Computed values

In experiments on unstrained NiWO4 (P2/c), the ordered moment is 2.25 μB (single crystal, for Ni, single-crystal neutron diffraction). LDA+U gives NiWO4 (P2/c) (-0.75% biaxial strain in the (010) plane) (remark: not the ground state) a maximum atom-resolved spin moment of 1.772 μB.

PET-OMat-S+D3(BJ) (machine-learned potential) gives Cd2Zn2S3Se (R3m) (remark: without LO-TO splitting) a highest optical phonon frequency at Γ of 327 1/cm.

PET-OMat-S (machine-learned potential) gives Mg3HgS4 (Cmmm) a Hill-averaged shear modulus GH of 25.15 GPa, an isotropic Young's modulus in the Voigt–Reuss–Hill (VRH) scheme of 67.66 GPa, a Hill-averaged Poisson ratio of 0.345, an isotropic aggregate VP of 4.922 km s⁻¹, a speed of sound (shear waves, polycrystal) of 2.393 km s⁻¹ and a Debye temperature from elastic wave velocities of 300.1 K.

r2SCAN predicts that GaGeLa2Zn2 (P-6m2, #187) has a ρλ figure of merit for c-axis transport of 40.50 10⁻¹⁶ Ω m².